{"compound": "CdI2-type HfSe2", "system": "free-standing 2D crystal, 2-layer stack", "method": "LDA", "IP [eV]": 5.6}
{"compound": "wurtzite SiGe", "space_group": "P63mc", "system": "(10-10) surface, 10.1 Å film, hydrogen-capped", "method": "AM05", "IP [eV]": 4.3}
{"compound": "orthorhombic GeS", "system": "free-standing 2D crystal, 3-layer stack", "method": "rev-vdW-DF2", "IP [eV]": 5.1, "measured": "GeS (orthorhombic (GeS-type, Pnma)): ionisation energy 5.7 eV (photoemission)"}
{"compound": "BiTeCl", "space_group": "P63mc", "system": "free-standing 2D crystal, 2-layer stack", "method": "PBE+D3(BJ)", "remark": "doubtful", "IP [eV]": 6.8}